Formula & Symmetry & System & expt. & Theory & Volume [Å³ per atom] \\
\hline
α-quartz SiO2 & P3221 & -1% biaxial strain in the (0001) plane & unstrained SiO2 (P3221): volume 13.03 Å³/atom (diffraction) & PET-MAD-S 1.6 (machine-learned potential) & 12 \\
TaSbO5 & P1 & P1 order with 33% unlike pairs & - & MACE-MPA-0 (machine-learned potential) & 14 \\